DFT results

crystal; space group; case; theory; remark; result; experiment
YSc2InN4; Pmm2; +0.8% biaxial strain in the (001) plane; PBE; -; "longest In bond length in the first coordination shell 2.438 Å; lattice strain Δd/d_0 of the (001) planes -0.418 %"; -
BiSb3SeTe5; Cm, No. 8; -; SevenNet-0+D3(BJ) (machine-learned potential); -; K_0 43 GPa; -
SrAlSnH; P3m1, No. 156; -; PBEsol; -; electron effective mass 0.21 mₑ; -
K2TeBr6; P4/mnc, No. 128; -; PBE; -; calculated band gap E_g 2.24 eV; K2TeBr6 (P21/c): optical gap = 2.17 eV (optical)
ZrAl3-type Pd3Tl; I4/mmm, No. 139; -; PBEsol; -; average volume per atom 16.1 Å^3/atom; -
WC-type MoP; -; ε_[11-20] = -3%, uniaxial; PBEsol; -; wavenumber of the lowest-lying optical phonon at the Brillouin zone centre (negative if imaginary) 413.8 cm^-1; -
Cd2AsI; P3m1, No. 156; -; HSE06; -; calculated band gap E_g 0.53 eV; -
Ti3Mo3Co7; R3m, No. 160; +1.5% (11-20) biaxial strain; MACE-MPA-0 (machine-learned potential); -; average volume per atom 13.1 Å^3/atom; -
fcc Cu; -; -; r2SCAN; -; K_0 161 GPa; bulk modulus = 142 GPa (0 K)
Na2TaNbO6; P4/mmm; +2.25% shear strain between [001] and [100]; PBEsol; doubtful; harmonic mean of the directional hole effective masses 1.642 mₑ; -
MoPt2; Immm, No. 71; under +1.5% shear between [001] and [010]; CHGNet 0.3.0 (machine-learned potential); -; "strain energy E_s 0.195 meV/atom; τ_shear 0.361 GPa"; -
ordered Ba0.5Sr0.5FCl; Imma, No. 74; ε_[001] = -0.75%, uniaxial; r2SCAN; -; "longest Cl bond length in the first coordination shell 3.671 Å; ⟨ε_⊥⟩ 0.267 %"; -
CsTlCl3; Fm-3m, No. 225; ε_[110] = +1%, uniaxial; LDA; doubtful; electron effective mass 0.29 mₑ; -
ScSnSe2I; I-4m2, No. 119; ε_[001] = +3%, uniaxial; revPBE; -; "strain energy E_s 4.860 meV/atom; uniaxial stress (tension positive) 1.493 GPa"; -
cubic CsGeI3; -; -; PET-OMat-S (machine-learned potential); -; average volume per atom 43.5 Å^3/atom; CsGeI3 (R3m): volume = 42.79 Å³/atom (293 K, diffraction)
LiCoF4; P21/c; spins ferromagnetic; HSEsol; -; total magnetic moment per atom 0.67 Bohr magnetons per atom; -